Simulation summary

SnTi2Te6 [P-31m] | DFT (LDA) | formation enthalpy -0.5 eV/atom
LaTiPt2Zn [I-4m2], +1.5% biaxial strain in the (100) plane | DFT-HSE06 | average volume per atom 20 Å³ per atom
K2CdThTe3S [Pm] | DFT-r2SCAN | static k value 11
In4TeSeS2 [Cm] | HSE06+D3(BJ) | bulk elastic modulus 31 GPa
Lu2O2Te [P-3m1], +0.5% biaxial strain in the (10-10) plane | DFT-r2SCAN | lowest zone-centre optic mode frequency (negative when imaginary) 97.91 cm-1
K3NbO4 [Imm2] | r²SCAN0 | computed minimum direct energy gap 5.255 eV
YScIn2N4 [P-42m] | PET-MAD-S 1.6 (machine-learned potential) | average volume per atom 16 Å³ per atom
NiCu [Pmmn] | DFT-r2SCAN | DOS within ~0.4 eV of EF 0.895 states/eV per atom | spin polarisation near the Fermi level -61.53 % | maximum local spin moment 0.572 μ_B
InGa3Al2Sb6 [P3m1] | r²SCAN+D4 | computed minimum direct energy gap 0.192 eV
Al3As2P [P3m1] | DFT-r2SCAN | electron effective mass m* 0.32 m₀
fluorite-type PtSn2, (110) in-plane biaxial strain of -2.4% | PET-OMAD-S (machine-learned potential) | average volume per atom 22 Å³ per atom [measured: unstrained PtSn2 (Fm-3m): volume = 22.19 Å³/atom (diffraction)]
InGa5NPSb4 [Pmm2] | DFT-HSE06 | DOS within ~0.4 eV of EF 0.030 states/eV per atom
TiSnS2Se2 [P-3m1] | HSE06+D3(BJ) | average volume per atom 21 Å³ per atom
ScHfV2P2 [I4mm] | OFR2 | average volume per atom 15 Å³ per atom
HfRuFeAl [F-43m] | DFT-r2SCAN | density ρ 10.41 g/cm3 | mean nearest-neighbour distance 2.658 angstrom | a-axis lattice constant 6.138 angstrom | average Fe-site bond length (8 nearest neighbors) 2.658 angstrom
V2Ir3In [P4/mmm] | MACE-MPA-0 (machine-learned potential) | average volume per atom 15 Å³ per atom
CuHg2BS4 [I-4] | DFT-PBEsol | average volume per atom 19 Å³ per atom
Rh3NiGa2 [Cmmm] | DFT-r2SCAN | lowest zone-centre optic mode frequency (negative when imaginary) 86.59 cm-1
TaCo2Al [Fm-3m], [110] axis strained uniaxially by -1.5% | DFT-HSE06 | lowest zone-centre optic mode frequency (negative when imaginary) 195.5 cm-1
Ti3ZnAlIn [I4/mmm] | DFT-PBEsol | DOS within ~0.4 eV of EF 0.915 states/eV per atom | arithmetic mean of the Voigt and Reuss shear moduli 59.42 GPa | VRH Young's modulus 152.5 GPa | highest Gamma-point phonon wavenumber of the calculated cell 294.1 cm-1 | ΔH_mix relative to Ti3ZnAl2 (P4/mmm) and Ti3ZnIn2 (P4/mmm) 9.761 meV/atom | Poisson's ratio (Voigt–Reuss–Hill average) 0.283
Ba8P4SO [C2/m] | r²SCAN+D3(BJ)-ATM | orientationally averaged electronic relative permittivity εr,∞ 7.120 | long-wavelength refractive index n∞ averaged over polarisation directions 2.668
Na2HgSiS4 [I-42m] | MACE-MPA-0 (machine-learned potential) (remark: without LO-TO splitting) | highest Γ-point phonon frequency 477 cm-1
BaHfP2 [R-3m] | DFT-HSE06 | average volume per atom 24 Å³ per atom
WCu [P63/mmc] | DFT-r2SCAN | DOS within ~0.2 eV of EF 1.013 states/eV per atom | avg. Fermi velocity vF 3.046 10⁵ m/s | isotropically averaged Drude plasma energy 4.611 eV | ab-plane unscreened plasma frequency 4.507 eV | ωp ∥ c 4.811 eV | direction-averaged ρλ 8.297 10⁻¹⁶ Ω m²
Al2PAs [R3m], (0001) in-plane biaxial strain of +2.25% | PET-OMat-S+D3(BJ) (machine-learned potential) | E(ε) − E(0) 11.52 meV/atom | mean in-plane stress (negative in compression) 3.699 GPa
Mg6S5Se [C2/m] | HISS | computed minimum direct energy gap 4.196 eV
HfGeO4 [Cmmm] | DFT-PBEsol (remark: without LO-TO splitting) | highest Γ-point phonon frequency 797 cm-1
delta-Sb2Te | r²SCAN+D3(BJ) | lowest zone-centre optic mode frequency (negative when imaginary) 24.17 cm-1
Mg3ZnO4 [C2/m], (100) in-plane biaxial strain of -1.5% | DFT-PBEsol | lowest zone-centre optic mode frequency (negative when imaginary) 158.9 cm-1 | κl,avg (300 K) 16.52 W/(m K) | mean phonon thermal conductivity κph at 300 K, excluding phonon-isotope scattering 17.31 W/(m K)
SiCO2Cl [C2/m] | DFT-r2SCAN | static k value 4
SrPbCl2I2 [P-1] | r²SCAN+rVV10 | shear sound speed (polycrystalline) 1.299 km s⁻¹ | Debye temperature (elastic) 132.1 K
Y3TaS7 [Cmcm] | DFT-PBEsol | arithmetic mean of the Voigt and Reuss shear moduli 32.78 GPa | VRH Young's modulus 86.91 GPa | Poisson's ratio (Voigt–Reuss–Hill average) 0.326 | longitudinal sound velocity vl (polycrystalline) 5.289 km s⁻¹ | shear sound speed (polycrystalline) 2.690 km s⁻¹